| Compound | Symmetry | System | Method | Volume [Å3/atom] | expt. |
|---|---|---|---|---|---|
| monoclinic CdLiI3 | No. 6 | - | r2SCAN+rVV10 | 34.9 | - |
| tetragonal Ga4Zr | No. 123 | non-spin-polarized | PBE | 18.1 | - |
| orthorhombic PdK2S2 | No. 71 | - | r2SCAN+rVV10 | 23.6 | - |
| trigonal Mg2PbI6 | No. 164 | - | HSE06+D3 | 34.6 | - |
| Ruddlesden-Popper Co2K3F7 | - | - | r²SCAN | 14.3 | - |
| cubic AlNi2Sc | No. 225 | - | r²SCAN | 13.6 | - |
| orthorhombic TeO2 | No. 19 | - | r2SCAN+D4 | 15.3 | volume = 15.23 Å³/atom (diffraction) |
| hexagonal ZnMgOS | No. 186 | - | r2SCANh | 14.7 | - |
| orthorhombic MnNbSi | No. 62 | - | r²SCAN | 14.1 | MnNbSi (P-62m): volume = 14.07 Å³/atom (diffraction) |
| NaMoReO6 | P4/nmm | - | PBE | 12.6 | - |
| Zr2Ir2Sn | P4/mbm | - | r²SCAN | 19.0 | - |
| tetragonal CuKF4 | No. 140 | - | HSE06 | 16.1 | - |
| monoclinic BeB2O4 | No. 7 | - | PBE | 7.2 | - |
| tetragonal Tl4CsF5 | No. 79 | - | HSEsol | 22.8 | - |
| monoclinic Pd2SrKGe2 | No. 4 | - | r²SCAN | 25.0 | - |
| trigonal KBe2BO3F2 | No. 150 | - | r²SCAN | 12.2 | KBe2BO3F2 (R-3c): volume = 11.75 Å³/atom (291 K, diffraction) |
| cubic ZnF2 | No. 205 | - | r²SCAN | 10.5 | ZnF2 (P42/mnm): volume = 11.56 Å³/atom (diffraction) |
| rhombohedral SnP7 | No. 148 | - | r²SCAN | 26.7 | - |
| cubic CrNiCsBr6 | No. 216 | - | r2SCAN+U | 30.4 | - |
| CsNaGeF6 | F-43m | - | r²SCAN | 17.0 | - |
| triclinic ordered Se2I0.5Br0.5 | No. 1 | - | rev-vdW-DF2 | 29.1 | - |
| monoclinic RuCu3KSe4 | No. 3 | - | r²SCAN | 24.4 | - |
| rhombohedral PdFe | No. 166 | - | r²SCAN | 13.8 | - |
| trigonal Ti3S2Br6 | No. 164 | non-spin-polarized | r2SCAN+rVV10 | 24.2 | - |
| rhombohedral Nb2Ta2U | No. 166 | - | r²SCAN | 18.7 | - |
| tetragonal Mn2YH4 | No. 88 | - | r²SCAN | 9.8 | - |
| Fe4GeN5 | I-4 | - | r²SCAN | 11.1 | - |
| rhombohedral CaSnB2O6 | No. 148 | - | r²SCAN | 11.0 | volume = 10.96 Å³/atom (diffraction) |
| monoclinic Ti3CO2 | No. 12 | - | PBE | 10.1 | - |
| hexagonal GaZnLa | No. 186 | - | r²SCAN | 23.2 | - |
| orthorhombic Ta3B4 | No. 71 | - | r²SCAN | 10.3 | volume = 10.30 Å³/atom (diffraction) |
| monoclinic Li5CuBeO11 | No. 8 | - | PBE | 9.3 | - |